Relaxed structures from a DFT study of Be on Bi's site in SrBi2Ta2O9 (Cmc21)

They can include metastable forms and reference structures, such as a clean host or a free molecule. Learned potentials proposed many of the starting structures, and made any amorphous part.

A periodic cell (BeBi15O72Sr8Ta16, charge -1), relaxed in r2SCAN with forces of up to 0.16 eV/Å left:
112
Lattice="0 0 -11.1166 0 11.1055 -5.5583 12.5713 -2.7764 0" pbc="T T T"
O 10.47 8.41 -15.532
O 1.665 8.368 -15.43
O 6.249 8.478 -15.116
O 12.535 3.925 -14.12
O 8.623 4.568 -14.13
O 3.921 7.315 -14.111
Ta 10.471 4.183 -14.022
Ta 2.075 6.963 -14.03
Sr 12.569 6.971 -14.012
Bi 5.005 3.967 -13.495
Bi 7.534 6.779 -13.503
Bi 5.024 9.572 -13.533
O 10.433 2.687 -12.768
O 2.003 5.486 -12.768
O 10.487 8.233 -12.774
O 1.716 2.726 -12.631
O 10.877 5.489 -12.63
O 1.674 8.278 -12.641
O 6.381 2.797 -12.396
O 6.252 5.498 -12.314
O 6.278 8.246 -12.338
O 3.955 4.018 -11.412
O 8.619 6.595 -11.368
O 8.595 1.031 -11.33
O 12.528 1.608 -11.309
Ta 2.13 4.16 -11.257
O 3.932 9.31 -11.319
O 0.006 9.957 -11.322
Sr 12.568 -1.389 -11.225
Ta 10.457 1.382 -11.242
Sr 12.566 4.14 -11.211
Ta 10.457 6.923 -11.249
Ta 2.09 9.703 -11.244
Bi 7.418 -1.075 -10.769
Bi 7.364 4.156 -10.809
Bi 5.011 7.084 -10.771
O 2.015 0.036 -9.975
O 10.426 2.858 -9.981
O 2.05 5.627 -9.975
O 10.491 8.399 -9.984
O 10.848 0.043 -9.852
O 1.747 2.826 -9.862
O 10.851 5.594 -9.855
O 1.683 8.373 -9.854
O 6.288 8.377 -9.559
O 6.169 0.174 -9.488
Be 5.341 1.493 -9.528
O 6.186 2.813 -9.496
O 6.202 5.566 -9.535
O 4.013 1.569 -8.727
O 3.93 7.268 -8.57
Ta 10.454 -1.372 -8.463
O 8.621 -0.985 -8.475
O 0.038 1.179 -8.525
Ta 2.124 1.38 -8.507
O 12.553 3.902 -8.521
Sr 0.019 4.158 -8.454
Ta 10.434 4.176 -8.461
O 8.6 4.533 -8.476
Ta 2.081 6.943 -8.464
Sr 12.554 6.947 -8.449
Bi 5.071 4.07 -8.004
Bi 7.543 6.75 -7.986
Bi 5.029 9.552 -7.981
Bi 7.655 1.204 -7.843
O 2.137 -0.087 -7.209
O 10.435 2.663 -7.214
O 2.113 5.452 -7.198
O 10.443 8.235 -7.215
O 10.89 -0.068 -7.072
O 1.812 2.703 -7.091
O 10.868 5.486 -7.072
O 1.675 8.262 -7.079
O 6.284 -0.086 -6.762
O 6.303 2.692 -6.78
O 6.265 5.463 -6.786
O 6.298 8.226 -6.779
O 8.641 0.986 -5.784
O 12.566 1.614 -5.786
O 8.618 6.559 -5.822
O 12.547 7.183 -5.799
O 3.924 9.295 -5.781
Sr 0.018 1.373 -5.679
Ta 10.515 1.374 -5.682
O 3.974 3.818 -5.69
Ta 2.138 4.149 -5.677
Sr 12.562 4.15 -5.673
Ta 10.467 6.932 -5.694
Ta 2.093 9.7 -5.704
Bi 7.522 -1.254 -5.172
Bi 5.035 1.569 -5.203
Bi 7.537 4.342 -5.176
Bi 5.024 7.139 -5.187
O 2.105 0.083 -4.425
O 10.453 2.853 -4.427
O 2.083 5.628 -4.42
O 10.887 0.045 -4.296
O 1.671 2.823 -4.305
O 10.861 5.611 -4.303
O 6.235 0.064 -4.011
O 6.321 2.835 -4.023
O 6.282 5.669 -4.006
O 8.621 -1.063 -3.049
O 0.006 1.145 -2.957
O 3.94 1.784 -3.05
Ta 10.461 -1.38 -2.911
Ta 2.104 1.4 -2.906
Sr 0 4.173 -2.867
Bi 7.477 1.269 -2.397
O 2.121 -0.098 -1.657
O 10.839 -0.064 -1.517
O 6.272 -0.136 -1.291

A periodic cell (BeBi15O72Sr8Ta16, charge +1), relaxed in r2SCAN with forces of up to 0.34 eV/Å left:
112
Lattice="0 0 -11.1166 0 11.1055 -5.5583 12.5713 -2.7764 0" pbc="T T T"
O 10.351 8.467 -15.584
O 1.688 8.379 -15.401
O 6.308 8.534 -15.143
O 12.555 3.943 -14.106
O 3.934 7.373 -14.06
Ta 10.46 4.202 -13.984
O 8.605 4.56 -14.017
Ta 2.076 6.956 -14.002
Sr 0.007 9.743 -13.982
Bi 7.561 6.713 -13.504
Bi 5.019 3.911 -13.371
Bi 4.949 9.48 -13.431
O 10.482 2.681 -12.768
O 10.365 8.215 -12.781
O 2.048 5.495 -12.719
O 1.732 2.738 -12.603
O 10.879 5.498 -12.593
O 1.66 8.282 -12.615
O 6.339 2.578 -12.267
O 6.302 5.432 -12.287
O 6.244 8.167 -12.32
O 8.636 0.974 -11.413
O 3.918 9.338 -11.374
O 12.563 1.608 -11.263
O 3.975 3.979 -11.329
O 8.612 6.521 -11.274
O 12.532 7.198 -11.28
Sr 0.021 1.41 -11.168
Ta 10.469 1.384 -11.223
Sr 12.565 4.139 -11.198
Ta 2.133 4.162 -11.204
Ta 10.474 6.943 -11.213
Ta 2.058 9.708 -11.221
O 6.109 0.265 -10.936
Be 6.192 1.862 -10.872
Bi 7.733 -1.404 -10.758
Bi 5.037 6.987 -10.776
Bi 7.675 4.399 -10.703
O 10.401 2.892 -9.99
O 10.438 8.451 -9.993
O 2.092 0.059 -9.905
O 2.076 5.635 -9.925
O 10.837 0.085 -9.823
O 1.772 2.818 -9.807
O 10.857 5.619 -9.819
O 1.665 8.378 -9.834
O 6.438 2.659 -9.594
O 6.266 5.567 -9.551
O 6.244 8.357 -9.556
O 8.56 -0.969 -8.703
O 12.471 -1.614 -8.53
O 12.529 3.898 -8.499
O 8.61 4.567 -8.541
O 3.914 7.351 -8.498
Ta 10.469 -1.374 -8.445
Ta 2.187 1.411 -8.423
Sr 12.569 1.372 -8.43
Ta 10.472 4.176 -8.435
Ta 2.057 6.958 -8.42
Sr 12.555 6.966 -8.408
O 3.977 1.716 -8.228
Bi 5.099 3.789 -8.098
Bi 4.893 9.396 -7.984
Bi 7.517 6.724 -7.942
Bi 7.716 1.241 -7.722
O 2.01 -0.076 -7.157
O 10.358 2.652 -7.22
O 2.089 5.481 -7.156
O 10.44 8.219 -7.229
O 1.631 2.733 -7.056
O 1.629 8.29 -7.06
O 10.761 -0.072 -7.038
O 10.846 5.475 -7.029
O 6.324 -0.136 -6.832
O 6.231 5.434 -6.767
O 6.276 8.23 -6.778
O 6.395 2.701 -6.726
O 12.513 1.652 -5.759
O 3.944 3.716 -5.779
O 8.586 6.623 -5.783
O 3.895 9.261 -5.838
O 8.598 1.033 -5.711
Ta 2.129 4.134 -5.673
Ta 10.458 6.941 -5.669
O 12.535 7.207 -5.714
Ta 2.086 9.731 -5.654
Sr 12.562 -1.386 -5.647
Ta 10.514 1.41 -5.629
Sr -0.001 6.954 -5.616
Bi 7.495 4.372 -5.19
Bi 5.029 7.131 -5.177
Bi 7.508 -1.275 -5.112
Bi 5.014 1.582 -5.134
O 2.106 0.063 -4.381
O 10.415 2.905 -4.417
O 2.118 5.612 -4.383
O 10.861 0.087 -4.255
O 1.655 2.831 -4.286
O 10.821 5.644 -4.257
O 6.332 2.855 -3.96
O 6.277 5.699 -3.969
O 6.272 0.063 -3.931
O 3.929 1.784 -3.055
O 12.564 -1.619 -2.968
O 8.616 -0.984 -2.983
Ta 10.477 -1.367 -2.878
Ta 2.085 1.41 -2.881
Sr 0.018 4.189 -2.829
Bi 7.615 1.274 -2.508
O 2.081 -0.068 -1.61
O 10.885 -0.078 -1.483
O 6.29 -0.095 -1.264

A periodic cell (BeBi15O72Sr8Ta16, charge +3), relaxed in r2SCAN with forces of up to 0.42 eV/Å left:
112
Lattice="0 0 -11.1166 0 11.1055 -5.5583 12.5713 -2.7764 0" pbc="T T T"
O 10.488 8.395 -15.504
O 1.734 8.357 -15.412
O 6.3 8.565 -15.212
O 0.032 6.689 -14.092
O 3.975 7.364 -14.101
Ta 10.476 4.159 -13.994
O 8.632 4.549 -14.036
Ta 2.099 6.946 -14.004
Sr 12.569 6.896 -14.017
Bi 5.059 4.062 -13.657
Bi 7.579 6.79 -13.556
Bi 4.976 9.482 -13.428
O 10.503 2.674 -12.729
O 2.168 5.444 -12.743
O 10.406 8.236 -12.749
O 1.73 2.705 -12.633
O 10.905 5.483 -12.625
O 1.696 8.249 -12.614
O 6.338 5.461 -12.366
O 6.121 2.701 -12.305
O 6.301 8.201 -12.329
O 3.972 9.297 -11.364
O 8.642 0.95 -11.327
Sr 0.006 1.361 -11.253
O 3.978 3.697 -11.289
O 0.06 4.351 -11.275
O 8.644 6.451 -11.318
O 12.559 7.183 -11.297
Ta 10.475 1.342 -11.224
Ta 2.106 4.135 -11.235
Sr 0.016 6.89 -11.209
Ta 10.563 6.942 -11.24
Ta 2.116 9.69 -11.233
Bi 7.677 -1.609 -11.074
Be 5.155 2.728 -11.1
Bi 7.758 4.534 -10.855
Bi 5.041 7.048 -10.729
O 10.488 2.823 -9.966
O 2.145 5.6 -9.962
O 10.435 8.389 -9.96
O 2.16 0.042 -9.942
O 10.888 5.587 -9.861
O 1.712 8.355 -9.855
O 10.905 0.01 -9.844
O 1.76 2.775 -9.832
O 5.731 2.334 -9.684
O 6.299 5.509 -9.587
O 6.313 8.349 -9.54
O 4.887 1.214 -9.294
O 8.563 -0.987 -8.588
O 8.645 4.542 -8.615
Ta 10.37 -1.363 -8.465
O 0.036 1.114 -8.49
Ta 1.95 1.344 -8.471
Sr 0.017 4.171 -8.454
Ta 10.512 4.163 -8.463
O 0.004 6.688 -8.525
Ta 2.12 6.948 -8.454
O 3.979 7.291 -8.533
Sr 0.024 9.719 -8.424
O 4.021 1.705 -8.213
Bi 7.588 6.685 -8.008
Bi 5.014 9.534 -7.94
Bi 7.651 1.221 -7.78
Bi 4.991 4.067 -7.796
O 2.093 -0.141 -7.192
O 10.456 2.682 -7.2
O 2.119 5.447 -7.197
O 10.516 8.257 -7.176
O 10.869 -0.075 -7.084
O 1.769 2.689 -7.062
O 10.85 5.493 -7.064
O 1.702 8.258 -7.075
O 6.299 -0.106 -6.786
O 6.391 2.755 -6.776
O 6.354 8.191 -6.79
O 6.291 5.482 -6.743
O 8.626 1.051 -5.866
O 3.99 3.833 -5.79
O 0.001 4.386 -5.769
O 8.615 6.695 -5.796
O 3.951 9.234 -5.832
Ta 10.534 1.384 -5.677
Ta 2.107 4.15 -5.672
Sr 0.019 6.942 -5.652
Ta 10.5 6.92 -5.671
Ta 2.124 9.695 -5.683
O 0.021 9.931 -5.727
Sr 0.011 1.387 -5.639
Bi 7.568 4.35 -5.17
Bi 4.986 7.153 -5.163
Bi 7.522 -1.253 -5.098
Bi 5.044 1.534 -5.137
O 2.132 0.048 -4.41
O 10.466 2.832 -4.4
O 2.136 5.611 -4.402
O 10.84 0.038 -4.304
O 1.71 2.822 -4.307
O 10.843 5.574 -4.296
O 6.305 2.932 -4.013
O 6.299 5.694 -3.977
O 6.253 0.07 -3.946
O 3.96 1.789 -3.095
O 0.019 1.149 -3
Ta 10.485 -1.38 -2.89
O 8.62 -1.035 -2.915
Ta 2.12 1.394 -2.898
Sr 0.021 4.157 -2.862
Bi 7.473 1.175 -2.183
O 2.13 -0.098 -1.637
O 10.906 -0.058 -1.514
O 6.333 -0.272 -1.085

A periodic cell (BeBi15O72Sr8Ta16, charge +3, atomic moments summing to 1.7 μB), relaxed in r2SCAN with forces of up to 0.16 eV/Å left:
112
Lattice="0 0 -11.1166 0 11.1055 -5.5583 12.5713 -2.7764 0" pbc="T T T"
O 10.49 8.384 -15.489
O 1.719 8.331 -15.415
O 6.278 8.568 -15.222
O 0.028 6.676 -14.068
O 3.974 7.325 -14.126
Ta 10.466 4.133 -13.985
O 8.625 4.525 -14.048
Sr 12.544 6.836 -14.012
Ta 2.095 6.92 -14.004
Bi 5.045 4.064 -13.655
Bi 7.594 6.719 -13.47
Bi 4.967 9.435 -13.425
O 10.505 2.66 -12.712
O 2.18 5.447 -12.704
O 10.367 8.229 -12.745
O 1.767 2.706 -12.624
O 10.884 5.469 -12.623
O 1.706 8.246 -12.627
O 6.073 2.651 -12.332
O 6.313 5.407 -12.319
O 6.294 8.189 -12.321
O 3.961 9.268 -11.353
O 0.008 9.966 -11.359
Sr 12.56 -1.422 -11.284
O 8.631 0.977 -11.307
O 0.067 4.322 -11.26
O 8.638 6.505 -11.289
Ta 10.467 1.327 -11.211
O 3.995 3.687 -11.182
Ta 2.126 4.116 -11.216
Sr 0.016 6.871 -11.214
Ta 10.521 6.925 -11.241
Ta 2.093 9.673 -11.225
Bi 7.665 -1.615 -11.066
Be 5.31 2.88 -10.992
Bi 7.735 4.416 -10.724
Bi 5.034 7.096 -10.721
O 2.105 0.019 -9.929
O 10.484 2.808 -9.95
O 2.131 5.575 -9.925
O 10.915 5.581 -9.867
O 1.704 8.337 -9.857
O 10.488 8.372 -9.945
O 10.897 -0.018 -9.833
O 1.753 2.742 -9.81
O 6.209 3.011 -9.718
O 4.707 1.161 -9.58
O 6.344 5.654 -9.528
O 6.292 8.413 -9.543
O 8.512 -1.01 -8.606
O 4.125 1.615 -8.56
O 8.658 4.573 -8.603
Ta 10.308 -1.38 -8.457
Ta 1.826 1.299 -8.453
O 12.567 3.902 -8.518
Ta 10.531 4.167 -8.454
O 3.965 7.296 -8.522
O 12.561 -1.723 -8.43
Sr 0.001 4.173 -8.443
Ta 2.117 6.932 -8.441
Sr 0.016 9.723 -8.428
Bi 5.184 4.165 -8.026
Bi 7.658 6.776 -8.016
Bi 5.005 9.552 -7.939
Bi 7.657 1.268 -7.781
O 2.214 -0.121 -7.192
O 10.44 2.686 -7.195
O 2.091 5.457 -7.159
O 10.504 8.249 -7.162
O 10.829 -0.092 -7.089
O 1.804 2.673 -7.075
O 10.858 5.49 -7.056
O 1.676 8.258 -7.076
O 6.266 -0.082 -6.86
O 6.375 2.765 -6.818
O 6.365 5.494 -6.801
O 6.345 8.188 -6.809
O 8.606 1.068 -5.858
O 12.534 1.568 -5.78
O 8.616 6.688 -5.776
O 3.939 9.231 -5.82
Ta 10.534 1.375 -5.672
O 4.006 3.821 -5.721
Ta 2.175 4.123 -5.674
Ta 10.505 6.907 -5.654
Ta 2.109 9.675 -5.684
O 0.01 9.928 -5.725
Sr 12.545 -1.387 -5.605
Sr 0.023 6.901 -5.649
Bi 7.577 4.367 -5.172
Bi 4.983 7.14 -5.167
Bi 7.505 -1.207 -5.109
Bi 5.03 1.591 -5.141
O 2.102 0.028 -4.401
O 10.466 2.818 -4.386
O 2.11 5.575 -4.375
O 10.802 0.02 -4.295
O 1.687 2.801 -4.313
O 10.845 5.549 -4.291
O 6.234 0.104 -3.953
O 6.308 2.94 -4.011
O 6.295 5.68 -3.972
O 3.951 1.775 -3.124
O 0.019 1.161 -2.96
Ta 10.458 -1.394 -2.885
O 8.594 -1.1 -2.936
Ta 2.115 1.385 -2.901
Sr 0.019 4.135 -2.862
Bi 7.445 1.205 -2.181
O 2.132 -0.1 -1.625
O 10.873 -0.068 -1.508
O 6.338 -0.278 -1.085

A periodic cell (BeBi15O72Sr8Ta16, atomic moments summing to 0.9 μB), relaxed in r2SCAN with forces of up to 0.16 eV/Å left:
112
Lattice="0 0 -11.1166 0 11.1055 -5.5583 12.5713 -2.7764 0" pbc="T T T"
O 10.465 8.416 -15.539
O 1.663 8.369 -15.442
O 6.238 8.452 -15.116
O 12.53 3.943 -14.14
O 8.621 4.579 -14.137
O 3.914 7.322 -14.104
Ta 10.472 4.191 -14.025
Ta 2.062 6.978 -14.035
Sr 12.567 6.979 -14.019
Bi 5.112 3.892 -13.48
Bi 7.541 6.773 -13.492
Bi 5.017 9.555 -13.526
O 10.454 2.688 -12.774
O 1.954 5.523 -12.753
O 10.51 8.237 -12.78
O 1.667 8.306 -12.651
O 1.673 2.743 -12.648
O 10.88 5.496 -12.632
O 6.439 2.754 -12.368
O 6.259 5.457 -12.319
O 6.28 8.233 -12.329
O 3.939 4.018 -11.575
O 8.607 1.009 -11.353
O 8.614 6.603 -11.393
O 12.547 1.614 -11.284
Ta 2.082 4.172 -11.28
Ta 10.456 6.93 -11.251
O 3.934 9.304 -11.324
O 0.008 9.967 -11.291
Sr 12.566 -1.392 -11.219
Ta 10.457 1.381 -11.248
Sr 12.563 4.155 -11.22
Ta 2.092 9.71 -11.243
Bi 7.408 -1.11 -10.758
Bi 7.394 4.144 -10.744
Bi 4.997 7.092 -10.746
O 2.021 0.03 -9.965
O 10.41 2.863 -9.995
O 2.1 5.612 -9.971
O 10.467 8.411 -9.989
O 10.843 0.051 -9.854
O 1.789 2.83 -9.884
O 10.837 5.601 -9.859
O 1.69 8.371 -9.863
O 6.173 0.16 -9.48
Be 5.346 1.479 -9.515
O 6.181 2.809 -9.483
O 6.197 5.565 -9.53
O 6.285 8.38 -9.547
O 4.021 1.564 -8.71
O 3.933 7.28 -8.57
Ta 10.453 -1.368 -8.465
O 8.617 -0.994 -8.459
O 0.044 1.196 -8.544
Ta 2.13 1.385 -8.506
O 12.555 3.899 -8.549
Sr 0.024 4.152 -8.454
Ta 10.433 4.173 -8.467
O 8.592 4.521 -8.488
Ta 2.081 6.949 -8.465
Sr 12.548 6.941 -8.457
Bi 5.062 4.058 -7.968
Bi 7.527 6.754 -7.978
Bi 5.029 9.543 -7.968
Bi 7.659 1.182 -7.84
O 2.128 -0.066 -7.193
O 10.437 2.662 -7.222
O 2.108 5.473 -7.185
O 10.436 8.235 -7.222
O 10.892 -0.063 -7.077
O 1.81 2.721 -7.107
O 10.862 5.484 -7.079
O 1.67 8.277 -7.094
O 6.302 2.676 -6.755
O 6.264 5.455 -6.771
O 6.287 8.212 -6.768
O 6.273 -0.091 -6.746
O 8.639 0.978 -5.782
O 12.564 1.621 -5.782
O 8.61 6.541 -5.804
O 12.548 7.186 -5.804
O 3.92 9.277 -5.785
Sr 0.017 1.38 -5.694
Ta 10.511 1.377 -5.684
O 3.97 3.812 -5.699
Ta 2.133 4.153 -5.679
Sr 12.559 4.156 -5.679
Ta 10.464 6.935 -5.696
Ta 2.089 9.708 -5.708
Bi 7.517 -1.258 -5.177
Bi 5.03 1.548 -5.228
Bi 7.545 4.362 -5.177
Bi 4.988 7.14 -5.184
O 2.159 0.091 -4.41
O 10.445 2.86 -4.434
O 2.093 5.621 -4.404
O 10.889 0.047 -4.3
O 1.659 2.821 -4.318
O 10.858 5.619 -4.307
O 6.234 0.073 -4.008
O 6.308 2.84 -4.006
O 6.22 5.611 -3.964
O 8.624 -1.037 -3.029
O 0.014 1.132 -2.971
O 3.929 1.911 -3.01
Ta 10.466 -1.376 -2.914
Ta 2.079 1.414 -2.91
Sr 12.558 1.417 -2.893
Bi 7.539 1.199 -2.387
O 2.138 -0.071 -1.648
O 10.867 -0.06 -1.522
O 6.287 -0.156 -1.287

A periodic cell (BeBi15O72Sr8Ta16, charge +2, atomic moments summing to 0.8 μB), relaxed in r2SCAN with forces of up to 0.64 eV/Å left:
112
Lattice="0 0 -11.1166 0 11.1055 -5.5583 12.5713 -2.7764 0" pbc="T T T"
O 10.519 8.373 -15.488
O 1.716 8.346 -15.413
O 6.268 8.575 -15.235
O 8.63 4.542 -14.055
O 0.016 6.669 -14.081
O 3.964 7.317 -14.126
Ta 10.466 4.139 -13.999
Ta 2.085 6.923 -14.015
Sr 12.554 6.875 -14.011
Bi 5.051 4.054 -13.666
Bi 7.593 6.719 -13.479
Bi 4.929 9.43 -13.428
O 10.501 2.673 -12.71
O 2.164 5.438 -12.731
O 10.413 8.249 -12.741
O 1.748 2.705 -12.626
O 10.887 5.486 -12.633
O 1.694 8.233 -12.626
O 6.09 2.661 -12.339
O 6.312 5.412 -12.331
O 6.296 8.178 -12.318
O 3.944 9.255 -11.352
O 8.64 0.943 -11.302
Sr 0.004 1.358 -11.27
O 0.063 4.34 -11.257
O 8.639 6.529 -11.314
O 0.017 9.972 -11.346
Ta 10.472 1.329 -11.222
O 3.993 3.705 -11.229
Ta 2.124 4.123 -11.229
Sr 0.01 6.877 -11.223
Ta 10.506 6.928 -11.248
Ta 2.076 9.684 -11.232
Bi 7.663 -1.608 -11.074
Be 5.304 2.896 -10.997
Bi 7.694 4.39 -10.726
Bi 5.024 7.092 -10.727
O 2.137 0.043 -9.964
O 2.148 5.595 -9.951
O 10.473 2.805 -9.947
O 10.909 5.581 -9.876
O 1.696 8.35 -9.855
O 10.483 8.367 -9.936
O 10.915 -0.014 -9.846
O 1.77 2.768 -9.819
O 6.179 3.047 -9.742
O 6.276 8.433 -9.554
O 6.346 5.684 -9.54
O 4.957 0.873 -8.947
O 8.539 -1.031 -8.636
O 8.655 4.559 -8.594
Ta 10.336 -1.374 -8.475
O 0.045 1.091 -8.459
Ta 1.92 1.316 -8.474
Ta 10.527 4.165 -8.469
O 0.004 6.676 -8.547
Ta 2.111 6.938 -8.451
O 3.961 7.32 -8.521
Sr 0.015 4.161 -8.44
Sr 0.008 9.731 -8.437
O 4.093 1.67 -8.268
Bi 5.131 4.105 -8.033
Bi 7.64 6.766 -8.025
Bi 7.494 1.234 -7.867
Bi 5.003 9.562 -7.946
O 2.187 -0.151 -7.221
O 10.492 2.714 -7.181
O 2.092 5.453 -7.177
O 10.519 8.259 -7.156
O 10.845 -0.08 -7.102
O 1.805 2.675 -7.073
O 10.87 5.502 -7.076
O 1.665 8.251 -7.077
O 6.26 -0.153 -6.772
O 6.364 2.762 -6.811
O 6.36 5.476 -6.814
O 6.345 8.194 -6.809
O 8.6 1.079 -5.957
O 12.536 1.562 -5.766
O 8.63 6.682 -5.769
O 3.929 9.204 -5.84
Ta 10.49 1.372 -5.698
O 3.99 3.81 -5.692
Ta 2.155 4.122 -5.679
Sr 0.012 6.888 -5.66
Ta 10.512 6.908 -5.668
Ta 2.109 9.679 -5.691
O 0.021 9.934 -5.731
Sr 12.546 -1.376 -5.633
Bi 7.565 4.366 -5.205
Bi 4.993 7.139 -5.179
Bi 7.492 -1.205 -5.137
Bi 5.007 1.602 -5.149
O 2.121 0.046 -4.418
O 10.438 2.807 -4.387
O 2.093 5.593 -4.397
O 10.771 0.017 -4.311
O 1.685 2.806 -4.309
O 10.861 5.548 -4.303
O 6.31 2.94 -4.019
O 6.299 5.68 -3.989
O 6.258 0.12 -3.94
O 3.945 1.793 -3.121
O 0.022 1.163 -2.979
Ta 10.454 -1.388 -2.889
O 8.601 -1.086 -2.868
Ta 2.107 1.391 -2.904
Sr 0.008 4.137 -2.889
Bi 7.446 1.187 -2.192
O 2.129 -0.111 -1.65
O 10.9 -0.056 -1.518
O 6.325 -0.267 -1.078

A periodic cell (BeBi15O72Sr8Ta16, charge +3), relaxed in r2SCAN with forces of up to 0.46 eV/Å left:
112
Lattice="0 0 -11.1166 0 11.1055 -5.5583 12.5713 -2.7764 0" pbc="T T T"
O 10.495 8.377 -15.516
O 1.841 8.32 -15.415
O 6.237 8.497 -15.093
O 8.648 4.553 -14.197
O 0.044 6.714 -14.059
O 4.015 6.859 -14.08
Ta 10.487 4.171 -14.021
Ta 2.092 6.929 -14.013
Sr 0.037 9.709 -14.019
Bi 4.883 4.612 -13.862
Bi 7.59 6.87 -13.541
Bi 5.102 9.646 -13.49
O 10.496 2.667 -12.761
O 2.084 5.416 -12.753
O 10.41 8.223 -12.756
O 1.777 2.694 -12.627
O 10.856 5.472 -12.634
O 1.807 8.257 -12.629
O 6.322 5.427 -12.48
O 6.345 8.255 -12.308
O 4.805 2.787 -11.39
O 4.073 4.062 -11.387
O 8.599 1.019 -11.341
O 0.052 4.359 -11.283
O 8.615 6.445 -11.342
O 12.529 7.142 -11.338
Sr 0.014 1.329 -11.212
Ta 10.431 1.358 -11.245
Ta 1.983 4.142 -11.237
Sr 0.002 6.932 -11.226
Ta 10.53 6.926 -11.237
O 3.994 9.368 -11.197
Ta 2.15 9.688 -11.218
Bi 7.646 4.524 -10.755
Bi 7.427 -1.054 -10.738
Bi 4.993 7.161 -10.683
O 5.739 2.757 -10.264
O 10.509 2.83 -9.99
O 2.127 5.603 -9.982
O 10.4 8.395 -9.96
O 2.02 0.002 -9.943
O 10.871 0.027 -9.869
O 1.8 2.782 -9.863
O 10.88 5.586 -9.86
O 1.681 8.343 -9.867
Be 5.201 1.381 -9.581
O 6.295 5.65 -9.553
O 6.33 8.43 -9.517
O 6.164 0.186 -9.433
O 8.625 4.519 -8.671
O 4.012 1.518 -8.633
O 3.964 7.294 -8.585
Ta 10.47 -1.39 -8.468
O 8.623 -0.972 -8.514
O 0.026 1.159 -8.5
Ta 2.126 1.346 -8.47
Ta 10.489 4.154 -8.465
O 0 6.669 -8.513
Ta 2.104 6.94 -8.467
Sr 0.011 4.131 -8.448
Sr 0.019 9.703 -8.432
Bi 7.538 6.838 -7.954
Bi 5.024 9.664 -7.973
Bi 7.744 1.182 -7.812
Bi 4.961 4.152 -7.812
O 2.113 -0.115 -7.17
O 10.413 2.66 -7.214
O 2.153 5.441 -7.216
O 10.439 8.239 -7.189
O 10.868 -0.074 -7.077
O 1.817 2.688 -7.088
O 10.836 5.471 -7.077
O 1.731 8.246 -7.076
O 6.326 2.73 -6.979
O 6.369 -0.123 -6.752
O 6.226 5.561 -6.758
O 6.323 8.318 -6.775
O 8.64 1.008 -5.769
O 4 3.898 -5.772
O 0.019 4.371 -5.836
O 3.98 9.368 -5.83
O 0.009 9.885 -5.77
Sr 0.036 1.353 -5.693
Ta 10.535 1.36 -5.68
Ta 2.085 4.144 -5.692
O 8.617 6.537 -5.75
Sr 0.023 6.941 -5.67
Ta 10.473 6.906 -5.676
Ta 2.118 9.705 -5.704
Bi 5.006 7.256 -5.284
Bi 7.576 -1.287 -5.215
Bi 7.603 4.36 -5.165
Bi 5.069 1.629 -5.11
O 2.01 0.03 -4.391
O 10.543 2.824 -4.413
O 2.023 5.563 -4.406
O 10.914 0.031 -4.311
O 1.719 2.789 -4.32
O 10.902 5.573 -4.303
O 6.335 0.099 -4.031
O 6.257 3.005 -3.97
O 6.294 5.734 -4.044
O 3.974 1.624 -3.129
O 8.662 -0.842 -2.963
O 12.544 -1.627 -2.949
Ta 10.551 -1.388 -2.889
Ta 2.152 1.387 -2.91
Sr 0.022 4.169 -2.899
Bi 7.646 1.049 -2.503
O 2.101 -0.105 -1.642
O 10.904 -0.05 -1.503
O 6.281 -0.033 -1.28
